{"formula": "CsAu3Te2", "sg": "P-3m1, no. 164", "xc": "r2SCAN meta-GGA", "remark": "doubtful: it relaxed to a cell whose proportions differ from the given one's by over 8%", "volume [Å³/atom]": 36}
{"formula": "SrSc2O4", "sg": "Fd-3m, no. 227", "xc": "mBJ", "theoretical band-gap energy [eV]": 4.9}
{"formula": "ordered Mg0.25Hg0.5Zn0.25Te", "sg": "R3m, no. 160", "xc": "HSE06 hybrid DFT", "theoretical direct band gap [eV]": 0.739}
{"formula": "NiIr2", "sg": "P-3m1, no. 164", "case": "lattice parameters set to RuIr2 values", "xc": "r2SCAN meta-GGA", "mean density of states in a window of roughly ±0.2 eV centred on E_F [states/eV per atom]": 1.010, "mean Fermi velocity ⟨v_F⟩ [10⁵ m/s]": 4.400, "spin polarisation near the Fermi level [%]": -17.28, "largest single-site spin moment (m_max) [μ_B]": 0.812}
{"formula": "RbKMgH4", "sg": "I4mm, no. 107", "case": "under an applied pressure of 5 GPa", "xc": "r2SCAN meta-GGA", "relative volume change [%]": -14.71}
{"formula": "CsAlSi", "sg": "P63/mmc, no. 194", "xc": "PET-OMAD-S (machine-learned potential)", "c44 [GPa]": 11.28, "polycrystalline Poisson's ratio ν (Hill average)": 0.228, "longitudinal sound speed in the polycrystalline material [km/s]": 4.125, "shear sound speed (polycrystalline) [km/s]": 2.448, "Θ_D (elastic) [K]": 254.9}
{"formula": "B35 FeGe", "case": "+3% (10-10) biaxial strain", "xc": "r2SCAN meta-GGA", "theoretical band-gap energy [eV]": 0.0, "experimental value": "unstrained FeGe (hexagonal kagome (CoSn type), P6/mmm): band gap = 0 eV (metallic, no gap)"}
{"formula": "ordered Sr0.5Ca0.5HfO3", "sg": "Pmc21, no. 26", "xc": "HSE06 hybrid DFT", "theoretical band-gap energy [eV]": 6.0}
{"formula": "NiCoO2", "sg": "R-3m", "case": "+3.6% biaxial strain in the (0001) plane", "xc": "DFT (PBEsol)", "volume [Å³/atom]": 10}
{"formula": "Ir3P3I5Cl", "sg": "P31m, no. 157", "xc": "HSE06+D3(BJ)", "formation energy per atom [eV atom⁻¹]": -0.6}
{"formula": "BaCuZn2Ga", "sg": "Imm2, no. 44", "xc": "DFT (PBEsol)", "lowest zone-center optical phonon frequency (negative if imaginary) [cm^-1]": 26.58}
{"formula": "MnCoS2", "sg": "P-4m2, no. 115", "xc": "DFT-LDA", "mean density of states in a window of roughly ±0.2 eV centred on E_F [states/eV per atom]": 0.680, "mean Fermi velocity ⟨v_F⟩ [10⁵ m/s]": 2.218}
{"formula": "MgTiF6", "sg": "Fm-3m", "xc": "DFT (PBEsol)", "lowest zone-center optical phonon frequency (negative if imaginary) [cm^-1]": 11.10, "mean clamped-ion dielectric constant": 2.235, "long-wavelength index of refraction (isotropic average)": 1.495, "signed birefringence (n_ε − n_ω)": 0.000}
{"formula": "CeHCl2", "sg": "P63/mmc, no. 194", "xc": "rVV10", "formation energy per atom [eV atom⁻¹]": -1.9}
{"formula": "BaPtCuZn", "sg": "R3m", "xc": "DFT (PBEsol)", "c33 [GPa]": 94.69, "c44 [GPa]": 13.51, "polarization-averaged intraband plasma energy [eV]": 4.104, "ħω_p,ab [eV]": 4.726, "c-axis Drude plasma frequency [eV]": 2.419, "direction-averaged ρλ [10⁻¹⁶ Ω m²]": 19.06}
{"formula": "MnAl5", "sg": "P-62m, no. 189", "case": "+1.5% equibiaxial strain in (0001), other strain components zero", "xc": "DFT-LDA", "theoretical band-gap energy [eV]": 0.0}